DFT results

Sr2HfSnO6 [No. 123] (pressurized to 12 GPa) was studied in LDA, where its theoretical E_g (direct) equals 4.660 eV.

Y2TaAsO8 [No. 8] was studied in PBEsol, where its theoretical E_g (direct) equals 3.009 eV.

BaCaTi2O6 [No. 123] (+1% axial strain in the [001] direction) was studied in r2SCANh, where its theoretical E_g (direct) equals 3.111 eV.

Cd3HgZn2Te6 [No. 156] (pressurized to 3 GPa) was studied in BLYP, where its theoretical E_g (direct) equals 0.528 eV.

Ge2SiN4 [No. 122] was studied in HSE06@PBE, where its theoretical E_g (direct) equals 4.235 eV.

Within HSE06@PBE, CaRh2O4 [No. 227] (+3% axial strain in the [111] direction) is found to have a theoretical E_g (direct) of 2.932 eV.

ZnC2S4 [No. 14] was studied in r2SCAN+rVV10 (remark: doubtful: the gap is so narrow that the bands may be crossed or inverted), where its theoretical E_g (direct) equals 0.166 eV.

Within HSE06@PBE, PbGeO2 [No. 8] is found to have a theoretical E_g (direct) of 2.405 eV.

Within PBEsol, a sheet of ZrSeTe is found to have a theoretical E_g (direct) of 0.686 eV.

Ga6PAs5 [No. 156] was studied in PBE0@PBE, where its theoretical E_g (direct) equals 2.019 eV.

Within LDA, ZnSnO3 [No. 160] ((0001)-plane biaxial strain: +2.4%, cell clamped out of plane) (remark: doubtful: the gap is so narrow that the bands may be crossed or inverted) is found to have a theoretical E_g (direct) of 0.091 eV. Experimentally, unstrained ZnSnO3 (R-3) has a band gap of 3.7 eV (powder, optical absorption).

marcasite-type FeSe2 [No. 58] was studied in PBEsol, where its theoretical E_g (direct) equals 0.867 eV.